[rVV10] CuSnO2 [P4mm]: mass density = 5.508 g cm⁻³, mean nearest-neighbour distance = 2.046 Å, length of lattice vector a = 3.865 Å, length of lattice vector c = 4.324 Å, avg. NN distance at the Cu site (4 neighbors) = 1.966 Å
[PBE] CuBiO2 [R-3m]: mass density = 9.287 g cm⁻³, mean nearest-neighbour distance = 2.379 Å, length of lattice vector a = 3.571 Å, length of lattice vector c = 14.79 Å, avg. NN distance at the Cu site (6 neighbors) = 2.354 Å
[PBEsol] Pb2HgZnS4 [Cm]: mass density = 6.679 g cm⁻³, mean nearest-neighbour distance = 2.505 Å, length of lattice vector a = 29.19 Å, lattice parameter b = 4.054 Å, length of lattice vector c = 6.918 Å, conventional-cell β = 100.8 degrees
[PBEsol] B1 aluminum nitride, at 10 gigapascals: mass density = 4.230 g cm⁻³, mean nearest-neighbour distance = 2.004 Å, shortest distance between aluminum and a neighbouring atom = 2.004 Å; vs experiment: AlN (phase not stated) at ambient pressure: density 3.26 g/cm³ (298 K, hexagonal)
[PBEsol] BaFCl [P4/nmm]: mass density = 4.722 g cm⁻³, mean nearest-neighbour distance = 2.803 Å, length of lattice vector a = 4.341 Å, length of lattice vector c = 7.159 Å, avg. NN distance at the Cl site (9 neighbors) = 3.272 Å; vs experiment: density 4.51 g/cm³ (tetragonal, 291 K), a = 4.394, c = 7.225 Å (diffraction)
[PBE] Hf2ZrSiO8 [P2]: mass density = 6.510 g cm⁻³, mean nearest-neighbour distance = 1.927 Å, length of lattice vector a = 5.487 Å, lattice parameter b = 5.515 Å, length of lattice vector c = 5.775 Å, conventional-cell β = 118.1 degrees
[PBEsol] Ga3AlP4 [R3m]: mass density = 3.699 g cm⁻³, mean nearest-neighbour distance = 2.357 Å, length of lattice vector a = 3.852 Å, length of lattice vector c = 37.74 Å, avg. NN distance at the P site (4 neighbors) = 2.359 Å
[PBEsol] Mg4ZrGeO8 [C2/m]: mass density = 4.150 g cm⁻³, mean nearest-neighbour distance = 1.960 Å, length of lattice vector a = 10.46 Å, lattice parameter b = 5.994 Å, length of lattice vector c = 6.097 Å, conventional-cell β = 125.5 degrees